Computed values

formula; symmetry; system; functional; remark; result; observed
Ca2ZnGa4Al3; C222; Au substituting for Ga (site 2 of 3), 1 in 12; DFT (r2SCAN); -; "unit-cell parameter a 5.982 Å; cell length b 5.971 Å; c 11.00 Å; average distance from the dopant site to its 4 nearest neighbors 2.559 Å; relative change in mean atomic volume -0.475 %"; -
Fe2Co5Pt; R3m; cobalt-site aluminum (next to 6 Co and 6 Fe), with 20% aluminum; DFT (PBEsol); -; "unit-cell parameter a 2.572 Å; c 48.49 Å; average distance from the dopant site to its 12 nearest neighbors 2.544 Å; relative change in mean atomic volume 1.200 %"; -
Ge9Si7; P3m1; germanium-site antimony (site 6 of 9), on 1 of 27 sublattice sites; DFT (r2SCAN); -; "unit-cell parameter a 3.943 Å; c 25.83 Å; average distance from the dopant site to its 4 nearest neighbors 2.600 Å; relative change in mean atomic volume 1.174 %"; -
RuAl2; Fddd; aluminum-site gold, on 1 of 16 sublattice sites; DFT (r2SCAN); -; "unit-cell parameter a 4.710 Å; cell length b 8.017 Å; c 8.862 Å; average distance from the dopant site to its 10 nearest neighbors 2.687 Å; relative change in mean atomic volume 1.438 %"; -
Hf3SnO8; P2; V substituting for Hf (site 1 of 3), 1 in 6; DFT (r2SCAN); -; "unit-cell parameter a 4.815 Å; cell length b 5.701 Å; c 5.191 Å; average distance from the dopant site to its 6 nearest neighbors 1.976 Å; relative change in mean atomic volume -2.333 %"; -
Bi2Si3O9; P63/m; B substituting for Si, 1 in 6; DFT (r2SCAN); -; "unit-cell parameter a 6.721 Å; c 9.363 Å; average distance from the dopant site to its 4 nearest neighbors 1.479 Å; relative change in mean atomic volume -4.465 %"; -
Sc2IrO6; P4_2/mnm; -; DFT (r2SCAN); -; "unit-cell parameter a 4.719 Å; c 9.423 Å"; -
CdZnSn2As4; I-4; -; DFT (r2SCAN); -; "unit-cell parameter a 5.995 Å; c 11.94 Å; crystallographic density Dx 5.535 g/cc; mean nearest-neighbor separation 2.537 Å; average distance from Sn to its 4 nearest neighbors 2.627 Å"; -
KLaFe2O6; P4/mmm; iron-site zinc, on 1 of 8 sublattice sites; DFT (r2SCAN); -; "unit-cell parameter a 3.840 Å; c 7.674 Å; average distance from the dopant site to its 6 nearest neighbors 2.053 Å; relative change in mean atomic volume 0.072 %"; -
HfSi2; C2/c; silicon-site palladium (next to 4 Hf and 4 Si), on 1 of 20 sublattice sites; DFT (r2SCAN); -; "unit-cell parameter a 3.671 Å; cell length b 14.54 Å; c 3.646 Å; average distance from the dopant site to its 8 nearest neighbors 2.700 Å; relative change in mean atomic volume 0.205 %"; -
Rb2MgFeH6; P-3m1; -; hybrid DFT (HSE06); -; "unit-cell parameter a 6.015 Å; c 4.784 Å"; -
Pd5Ag4; I4/mmm; -; DFT (r2SCAN); -; "unit-cell parameter a 8.496 Å; c 3.954 Å"; -
infinite-layer CaCuO2; -; oxygen-site selenium, on 1 of 16 sublattice sites; DFT (r2SCAN); -; "unit-cell parameter a 3.907 Å; c 3.243 Å; average distance from the dopant site to its 2 nearest neighbors 2.179 Å; relative change in mean atomic volume 6.460 %"; -
Ge2Sb4S3Te5; Cm; sulfur-site phosphorus (site 1 of 3), on 1 of 9 sublattice sites; r²SCAN+rVV10; -; "unit-cell parameter a 7.124 Å; cell length b 4.114 Å; c 26.81 Å; average distance from the dopant site to its 6 nearest neighbors 2.845 Å; relative change in mean atomic volume -0.172 %"; -
β-CuI; P-3m1; iodine-site sulfur, on 1 of 18 sublattice sites; r²SCAN+D3(BJ); -; "unit-cell parameter a 4.087 Å; c 7.142 Å; average distance from the dopant site to its 4 nearest neighbors 2.238 Å; relative change in mean atomic volume -1.271 %"; -
Ta2Mo2CN; P-3m1; carbon-site oxygen, on 1 of 4 sublattice sites; DFT (r2SCAN); -; "unit-cell parameter a 3.079 Å; c 9.501 Å; average distance from the dopant site to its 6 nearest neighbors 2.228 Å; relative change in mean atomic volume -0.460 %"; -
Ba3Ca3Mg2; C2/m; -; DFT (r2SCAN); -; "unit-cell parameter a 8.288 Å; cell length b 21.06 Å; c 5.875 Å; crystallographic density Dx 2.668 g/cc; mean nearest-neighbor separation 3.693 Å; average distance from Ca to its 4 nearest neighbors 3.742 Å"; -
Au2CuSn3; P21/m; Pd substituting for Cu, 1 in 4; DFT (PBEsol); -; "unit-cell parameter a 4.219 Å; cell length b 5.446 Å; c 11.32 Å; average distance from the dopant site to its 8 nearest neighbors 2.737 Å; relative change in mean atomic volume 0.291 %"; -
Ca2Al2O5; Ima2; W substituting for Al (4-fold site), 1 in 8; hybrid DFT (HSE06); -; "unit-cell parameter a 14.75 Å; cell length b 5.314 Å; c 5.290 Å; average distance from the dopant site to its 4 nearest neighbors 1.923 Å; relative change in mean atomic volume 2.115 %"; -
MgTi2O4; I4_1/amd; -; DFT (r2SCAN); -; "unit-cell parameter a 5.978 Å; c 8.454 Å"; -
Mg2TaAlB8; P6/mmm; -; DFT (r2SCAN); -; "unit-cell parameter a 3.034 Å; c 13.72 Å"; -
TiSi2; C2/c; Nb substituting for Ti, 1 in 10; DFT (r2SCAN); -; "unit-cell parameter a 3.527 Å; cell length b 13.54 Å; c 3.574 Å; average distance from the dopant site to its 10 nearest neighbors 2.690 Å; relative change in mean atomic volume 0.498 %"; -
Ga3AlSb4; Amm2; antimony-site tin (next to 4 Ga), on 1 of 16 sublattice sites; DFT (r2SCAN); -; "unit-cell parameter a 4.344 Å; cell length b 8.708 Å; c 12.28 Å; average distance from the dopant site to its 4 nearest neighbors 2.624 Å; relative change in mean atomic volume -0.007 %"; -
ScAg2CoF7; Imma; -; DFT (r2SCAN); "not the ground state; doubtful: the run may have ended in a false, metastable or unconverged electronic or spin state"; "unit-cell parameter a 7.410 Å; cell length b 10.62 Å; c 7.799 Å"; a = 7.497, b = 10.64, c = 7.789 Å (powder, on the paper's own axes)